Calculated properties

compound  symmetry  system  method  remark  volume [Å³ per atom]  observed
tetragonal Ti3CuRh2  P4/mmm  -  HISS  -  14.4  -
rhombohedral SrIn2SnO6  R3  -  PBEsol  -  13.6  -
tetragonal germanium disulfide (GeS2)  I-42d  ε_[110] = -1.2%, uniaxial  PBEsol  -  23.3  unstrained GeS2 (I-42d): volume = 22.88 Å³/atom (diffraction)
monoclinic MgTeSe4  P2/c  -  PET-OMat-S (machine-learned potential)  -  27.8  -
monoclinic Ag2CdSnS4  Pm  -  r2SCAN+rVV10  -  24.4  -
tetragonal FeCu4S4  I-42m  at 3 GPa  r2SCAN  -  16.1  -
orthorhombic Hf3Nb3Pd2  Immm  -  r2SCAN+SOC  -  18.6  -
Cd4S3Te  Pmn21  -  PBEsol+D3(BJ)  -  26.4  -
tetragonal Hg4SeTe3  I-42m  -  LDA  -  32.2  -
tetragonal magnesium telluride (MgTe)  P42/mnm  at 0.5 GPa  SCAN+rVV10  -  34.2  MgTe (P63mc) at ambient pressure: volume = 33.00 Å³/atom (diffraction)
monoclinic Ca2AuZn3  Cm  -  r2SCAN+SOC  -  20.8  -
cubic Li2ZnSi  F-43m  -  SCAN  -  13.5  Li2ZnSi (P-3m1): volume = 16.06 Å³/atom (diffraction)
zinc-blende magnesium oxide  -  -  SG4  -  11.9  MgO (Fm-3m): volume = 9.34 Å³/atom (296 K, diffraction)
tetragonal K2BaS2  I4/mmm  -  r2SCAN  -  29.9  -
rhombohedral ScZnAlO4  R3m  ε_[0001] = -3.6%, uniaxial  PET-OMat-S (machine-learned potential)  -  11.0  -
tetragonal MgTaCu2  P4/mmm  -  HSE06  -  15.1  -
orthorhombic Nb2ZnGa5  Cmmm  -  PET-MAD-S 1.6 (machine-learned potential)  -  15.6  -
tetragonal Sc2ZrZn3  P4/mmm  -  MACE-MPA-0 (machine-learned potential)  -  18.5  -
orthorhombic PdAgO2  Pmmm  -  MACE-MPA-0 (machine-learned potential)  -  14.0  -
BaSrAs2  P-6m2  -  r2SCAN  -  33.9  -
PtMnSe4  P2/m  -  LDA  not the ground state; doubtful: it relaxed to a cell whose proportions differ from the given one's by over 8%  18.9  -
monoclinic NiCu2Sn4  C2/m  -  PET-OMat-S (machine-learned potential)  -  19.4  -
ZrNiAgAl  P-6m2  -  PBEsol  -  16.2  -
hexagonal TaPdGe  P-62m  -  PET-OMat-S (machine-learned potential)  -  16.1  -
hexagonal MgLaZn  P-62m  -  BEEF-vdW  -  25.8  -
monoclinic Sn3SeTe2  C2/c  -  PET-OMat-S (machine-learned potential)  -  31.1  -
tetragonal dimolybdenum nitride  -  -  r2SCAN  -  12.0  volume = 11.76 Å³/atom (diffraction)
rhombohedral double perovskite Ba2BiSbO6  -  biaxial ε_∥ = -2%, (0001) plane  r2SCAN  -  15.4  unstrained Ba2BiSbO6 (R-3): volume = 15.66 Å³/atom (diffraction)
tetragonal ZnCdTe2  P-4m2  3:3 superlattice  PET-OMat-S (machine-learned potential)  -  32.8  -
tetragonal BaHN  I4mm  -  PET-OMAD-S (machine-learned potential)  -  17.0  -
orthorhombic Y2CuGe  Amm2  -  PET-OMAD-S (machine-learned potential)  -  21.8  -
orthorhombic LaLu3S4F4  Imm2  -  r2SCAN+D3(BJ)-ATM  -  16.8  -